DFT-r2SCAN gives Al2Ge (Cmcm) a volume of 18.8 Å³/atom.
DFT-r2SCAN predicts that triclinic BaCu3PSe5 (P-1, #2) has a ρ_calc of 5.28 g/cm³, an energy relative to competing phases of 34 meV/atom, a cohesive energy of 3.64 eV atom⁻¹ and a Fermi-level density of states of 0.30 per eV per atom.
DFT-r2SCAN gives the hexagonal Hf2ZrNi9(10-10) surface (P63/mmc, #194) (spin-restricted) a γ_surf of 2.41 J m-2.
r²SCAN+rVV10 gives monoclinic BiRuO5 (P21, #4) a volume of 12.9 Å³/atom.
r²SCAN+rVV10 predicts that the orthorhombic Th2COTe(100) surface (Cccm, #66) has an ionization potential (IP) of 5.42 eV.
PBEsol+DMFT at 600 K with a fixed double counting, paramagnetic predicts that orthorhombic Ca2NiPdNH (Pmmm, #47) (double counting: fixed, bands: pbesol, kelvin: 600) has an E_g (DMFT, paramagnetic) of 0.0 eV, a DFT+DMFT mass enhancement factor of 1.46, a Sommerfeld coefficient γ per formula unit from DMFT of 7.7 mJ/(mol K²), a maximum persistent local moment μ_loc (one Cartesian component, paramagnetic DMFT) of 0.20 Bohr magnetons and a maximum instantaneous local moment along a single axis (DMFT) of 1.03 Bohr magnetons.
DFT-r2SCAN predicts that Ni2Pd2Au (P4/mmm) (remark: the magnetic order is undecided) has a maximum local magnetic moment of 1.10 Bohr magnetons, a J_s of 0.35 T, a Fermi-level spin polarization magnitude of 60 % and a magnetic energy difference ΔE = E_other − E_FM (lowest-energy other order) of 1 meV per magnetic atom.
r²SCAN+U predicts that monoclinic Fe3GaO4F4 (Pm, #6) has a magnetization M of 0.00 μB per atom.
r²SCAN+rVV10 predicts that tetragonal MgZnNiPtS4 (P42mc, #105) has a volume of 19.3 Å³/atom.
DFT-r2SCAN gives Y2Cu5Bi (Pmm2) a ρ_calc of 7.84 g/cm³, an energy relative to competing phases of 73 meV/atom, a cohesive energy of 4.10 eV atom⁻¹ and a Fermi-level density of states of 0.44 per eV per atom.
DFT-r2SCAN gives monoclinic niobium(IV) oxide (NbO2) (C2/m, #12) a volume of 11.5 Å³/atom. When NbO2 (I41/a) is measured, the volume is 11.68 Å³/atom (diffraction).
DFT-r2SCAN predicts that tetragonal Cu2ThO4 (I41/a, #88) has a heat of formation of -2.16 eV atom⁻¹.
r²SCAN+rVV10 gives monoclinic Sn2MoO4 (P21/c, #14) a volume of 14.3 Å³/atom.
DFT-r2SCAN predicts that monoclinic InAlO (P21/c, #14) has a ρ_calc of 5.15 g/cm³, an energy relative to competing phases of 80 meV/atom, a cohesive energy of 4.70 eV atom⁻¹ and a Fermi-level density of states of 0.09 per eV per atom.
derived from G0W0@HSE06 predicts that rhombohedral NaAgF2 (R-3m, #166) has a G₀W₀ quasiparticle gap opening relative to HSE06 of 1.86 eV.
DFT-r2SCAN gives orthorhombic V3GaC (Cmcm, #63) a B_0 of 195 GPa.
r²SCAN+rVV10 gives InSnAs (P-3m1) a heat of formation of -0.14 eV atom⁻¹.
DFT-HSE06 gives Mo2O3 (R-3c) a calculated smallest valence-to-conduction band separation at the same k-point of 0.39 eV and a ρ_calc of 7.42 g/cm³.
DFT-PBEsol gives cubic NaBaTaReO6 (F-43m, #216) a ρ_calc of 8.27 g/cm³, an energy relative to competing phases of 53 meV/atom and a Fermi-level density of states of 0.11 per eV per atom.
DFT-r2SCAN gives rhombohedral Y2Cu2S3 (R-3m, #166) an average discharge voltage to a 0.05 V cutoff vs. Li metal of 0.42 V, a specific capacity for lithium down to 0.05 V of 401 mAh/g and a volume expansion on discharge to 0.05 V vs. Li metal of 77 %.
DFT-r2SCAN predicts that monoclinic Li6O2(O2) (P21/c, #14) has a ρ_calc of 2.12 g/cm³, an energy relative to competing phases of 33 meV/atom and a cohesive energy of 3.85 eV atom⁻¹.
r²SCAN+U gives cubic YTi3O6 (Ia-3, #206) a B_0 of 181 GPa.
DFT-r2SCAN predicts that the cubic MoMn(110) surface (Pm-3m, #221) has a γ_surf of 2.34 J m-2.
r²SCAN+U predicts that MgCoPdO3 (C2/m) has a ρ_calc of 5.90 g/cm³, an energy relative to competing phases of 243 meV/atom and a Fermi-level density of states of 0.20 per eV per atom.
DFT-r2SCAN gives NaSr2Se (P4/nmm) a shear elastic modulus of 12 GPa and a modulus of elasticity of 30 GPa.
DFT-r2SCAN predicts that the tetragonal Sr2CoN2(110) surface (I4/mmm, #139) has an ionization potential (IP) of 3.52 eV.
DFT-r2SCAN predicts that trigonal Be3SiB2 (P31, #144) has a B_0 of 163 GPa.
DFT-HSE06 predicts that tetragonal Na2RuF6 (P42/mnm, #136) has a calculated smallest valence-to-conduction band separation at the same k-point of 2.67 eV.
DFT-r2SCAN predicts that tetragonal Ba3Mn4Hg2As4 (I4/mmm, #139) has a maximum local magnetic moment of 3.91 Bohr magnetons, a J_s of 0.00 T, a Fermi-level spin polarization magnitude of 0.00 % and a magnetic energy difference ΔE = E_other − E_FM (lowest-energy other order) of -373 meV per magnetic atom.
DFT-r2SCAN gives orthorhombic bismuth orthoniobate (BiNbO4) (Cmc21, #36) a r2SCAN-calculated ε_inf of 5.45.
DFT-r2SCAN gives orthorhombic V3C2 (Cmcm, #63) a B_0 of 288 GPa.
r²SCAN+rVV10 gives monoclinic LiFeSe2 (Cm, #8) a ρ_calc of 4.04 g/cm³, an energy relative to competing phases of 38 meV/atom and a cohesive energy of 3.72 eV atom⁻¹.